First-principles data

InAlP2 (indium aluminum phosphide) (Pmn21, orthorhombic) | PBEsol | lowest optical phonon at the zone centre (negative if imaginary) 52.36 cm⁻¹ | mean electronic relative permittivity 9.489 | long-wavelength refractive index (mean over directions) 3.080; vs experimental value: InAlP2 (alloy, F-43m): refractive index = 2.9251 (film, at 1735.21 nm, spectroscopic ellipsometry at 1.735 µm)
In3GaSe3S (P3m1), at 4 GPa | rVV10 | lowest optical phonon at the zone centre (negative if imaginary) 27.27 cm⁻¹
InTaSe4 (indium tantalum selenide) (Cmmm, orthorhombic) | PBEsol | lowest optical phonon at the zone centre (negative if imaginary) -45.60 cm⁻¹
MoSSe (P-6m2, hexagonal), +4.5% shear strain between [11-20] and [1-100] | GFN1-xTB (tight binding) | lowest optical phonon at the zone centre (negative if imaginary) 17.99 cm⁻¹
FeSi-type CoSi | PBEsol | lowest optical phonon at the zone centre (negative if imaginary) 203.3 cm⁻¹
ScGa2Al3N6 (P3m1) | PBE | lowest optical phonon at the zone centre (negative if imaginary) 74.52 cm⁻¹ | mean electronic relative permittivity 5.467 | long-wavelength refractive index (mean over directions) 2.338 | birefringence (extraordinary less ordinary index) 0.008
L12 Pt3Al, on the lattice of FePt3 | SevenNet-0 (machine-learned potential) | lowest optical phonon at the zone centre (negative if imaginary) 77.47 cm⁻¹
SnGe3 (tin germanide) (P-3m1, trigonal) | PBE | lowest optical phonon at the zone centre (negative if imaginary) 36.58 cm⁻¹
HgZnSeTe (R3m) | PBEsol | lowest optical phonon at the zone centre (negative if imaginary) 20.14 cm⁻¹
Zn4Te3Se (P-43m, cubic) | Stillinger-Weber (force field) | lowest optical phonon at the zone centre (negative if imaginary) 89.06 cm⁻¹
Sn3S2Se (P-3m1, trigonal) | PBEsol | lowest optical phonon at the zone centre (negative if imaginary) 28.73 cm⁻¹
ZrBeSi (zirconium beryllium silicide) (P63/mmc, hexagonal), -2% biaxial strain in the (11-20) plane | PET-MAD-S 1.6 (machine-learned potential) | lowest optical phonon at the zone centre (negative if imaginary) 187.6 cm⁻¹
Co3Fe intermetallic (P-3m1, trigonal) | PET-OMat-S (machine-learned potential) | lowest optical phonon at the zone centre (negative if imaginary) 84.44 cm⁻¹
Sc2O3 (scandium oxide) (R3m, rhombohedral) | PBEsol | lowest optical phonon at the zone centre (negative if imaginary) 137.3 cm⁻¹ | mean electronic relative permittivity 4.726 | long-wavelength refractive index (mean over directions) 2.174 | birefringence (extraordinary less ordinary index) -0.062; vs experimental value: Sc2O3 (Ia-3): electronic permittivity = 4 (square of refractive index), refractive index = 1.99
FeSe (iron selenide), 2D form | r2SCAN (remark: doubtful) | lowest optical phonon at the zone centre (negative if imaginary) 147.4 cm⁻¹
cinnabar-type HgO, -0.75% uniaxial strain along [1-100] | PBE+D3(BJ) | lowest optical phonon at the zone centre (negative if imaginary) 37.46 cm⁻¹ | mean electronic relative permittivity 6.220 | long-wavelength refractive index (mean over directions) 2.494; vs experimental value: unstrained HgO (montroydite, Pnma): refractive index = 2.5 (at 589 nm)
ZnGeN2 (P3m1), +2.25% biaxial strain in the (0001) plane | PBEsol | lowest optical phonon at the zone centre (negative if imaginary) 120.5 cm⁻¹
t-ZrO2, at 4 GPa | PBE | lowest optical phonon at the zone centre (negative if imaginary) 102.2 cm⁻¹ | mean electronic relative permittivity 5.513 | long-wavelength refractive index (mean over directions) 2.348 | birefringence (extraordinary less ordinary index) -0.140; vs experimental value: ZrO2 (baddeleyite, P21/c) at ambient pressure: size of the birefringence = 0.07 (single crystal, at 589 nm); ZrO2 (tetragonal, P42/nmc): refractive index = 2.05 (film, visible region, approximate); ZrO2 (tetragonal, P42/nmc) at ambient pressure: electronic permittivity = 4.9 (orientation average)
Sr2SnTiO6 (P4mm) | PBE | lowest optical phonon at the zone centre (negative if imaginary) -104.9 cm⁻¹ | mean electronic relative permittivity 4.731 | long-wavelength refractive index (mean over directions) 2.175 | birefringence (extraordinary less ordinary index) -0.049
Sr2HfTaO6 (strontium hafnium tantalum oxide) (P4/mmm, tetragonal) | SevenNet-0 (machine-learned potential) | lowest optical phonon at the zone centre (negative if imaginary) 54.31 cm⁻¹
RbAgI2 (rubidium silver iodide) (P-3m1, trigonal), at 2 GPa | WC | lowest optical phonon at the zone centre (negative if imaginary) 65.14 cm⁻¹
Ga3Al3N4P2 (Cm) | PET-MAD-S 1.6 (machine-learned potential) | lowest optical phonon at the zone centre (negative if imaginary) 96.78 cm⁻¹
MgGeN2 (P3m1, trigonal) | rev-vdW-DF2 | lowest optical phonon at the zone centre (negative if imaginary) 156.4 cm⁻¹
CaAl2HfO6 (calcium aluminum hafnium oxide) (Imm2, orthorhombic) | SevenNet-l3i5 (machine-learned potential) | lowest optical phonon at the zone centre (negative if imaginary) -150.1 cm⁻¹